Mg2ZnCdTe4 (space group P-4m2), 1 + 1 superlattice by GGA-PBE → V/N 34.3 Å^3/atom
monoclinic CuAgAl₂Se₄ (space group Pc), 2 + 2 superlattice by PET-MAD-S 1.6 (machine-learned potential) → V/N 23.1 Å^3/atom
orthorhombic In₃Ga₃P₂As₂Sb₂ (space group Pmn2₁), 2 + 2 superlattice by GGA-PBEsol → V/N 26.3 Å^3/atom
trigonal In₃As₂Sb (space group P3m1) by PET-OMAD-S (machine-learned potential) → V/N 30.3 Å^3/atom
trigonal TaNbN₂ (space group P321) by PET-MAD-S 1.6 (machine-learned potential) → V/N 11.5 Å^3/atom
rhombohedral Sn₂STe (space group R3̄m) by r2SCAN meta-GGA → V/N 28.0 Å^3/atom
trigonal HfZrCN (space group P3m1), 4 + 4 superlattice by GGA-PBEsol → V/N 12.1 Å^3/atom
orthorhombic TiTaSiGe (space group Pmm2) by GGA-PBE → V/N 16.1 Å^3/atom
hexagonal SrLaGe₄ (space group P6/mmm), 2 + 2 superlattice by DFT-LDA → V/N 23.4 Å^3/atom
tetragonal InGaPAs (space group P4̄m2), 2 + 2 superlattice by GGA-PBEsol → V/N 23.9 Å^3/atom
tetragonal BaPbHfSnO₆ (space group P4mm), 1 + 1 superlattice by GGA-PBEsol → V/N 13.9 Å^3/atom
hcp magnesium metal by LAK → V/N 22.3 Å^3/atom; vs experimental value: volume = 23.79 Å³/atom (diffraction)
BiScO3 (space group R3c) by DFT-LDA → V/N 13.2 Å^3/atom; vs experimental value: BiScO3 (C2): volume = 13.73 Å³/atom (diffraction)
monoclinic Ag₂InSn (space group P2/m), 3 + 3 superlattice by PET-OMat-S (machine-learned potential) → V/N 22.2 Å^3/atom
MoWB8 (space group Pmmm), 1 + 1 superlattice by PET-MAD-S 1.6 (machine-learned potential) → V/N 8.4 Å^3/atom
monoclinic PdNiGeSi (space group Pm) by MACE-MPA-0 (machine-learned potential) → V/N 14.2 Å^3/atom
tetragonal LiMgBi (space group P4/nmm) by PET-OMat-S (machine-learned potential) → V/N 23.5 Å^3/atom
cubic AlCNi₃ (space group Pm3̄m) by GGA-PBEsol → V/N 10.4 Å^3/atom
Cs2IBr (space group P4/mmm), 1 + 1 superlattice by GGA-PBEsol → V/N 42.4 Å^3/atom
Ti2Ga (space group P63/mmc) by GGA-PBEsol → V/N 15.6 Å^3/atom; vs experimental value: volume = 16.15 Å³/atom (diffraction)
tetragonal TcNi (space group P4/mmm), 1 + 1 superlattice by r2SCAN meta-GGA → V/N 12.3 Å^3/atom
TaMo (space group Pm-3m), 1 + 1 superlattice by EAM (force field) → V/N 16.7 Å^3/atom
rock-salt silver(I) chloride by GGA-PBE → V/N 22.4 Å^3/atom; vs experimental value: volume = 21.33 Å³/atom (diffraction)
rhombohedral Mg₂SeSO₂ (space group R3m), 1 + 1 superlattice by GGA-PBEsol → V/N 15.0 Å^3/atom
orthorhombic TaNbCS (space group Imm2) by AM05 → V/N 13.1 Å^3/atom
trigonal NaBiTe₂ (space group P3m1) by GGA-PBE → V/N 42.0 Å^3/atom
tetragonal AlGaP₂ (space group P4̄m2), 2 + 2 superlattice by revPBE → V/N 21.5 Å^3/atom
orthorhombic InGaP₂ (space group Pmc2₁), 1 + 1 superlattice by MACE-MPA-0 (machine-learned potential) → V/N 23.7 Å^3/atom
elemental silicon by GFN1-xTB (tight binding) → V/N 22.0 Å^3/atom; vs experimental value: volume = 20.02 Å³/atom (300 K, diffraction)
monoclinic Co₂Pd₂Si₃Ge (space group Pm) by MACE-MPA-0 (machine-learned potential) → V/N 13.6 Å^3/atom
InBN2 (space group P3m1) by PET-OMAD-S (machine-learned potential) → V/N 10.5 Å^3/atom
tetragonal HfVCN (space group P4/mmm) by PET-OMat-S (machine-learned potential) → V/N 10.8 Å^3/atom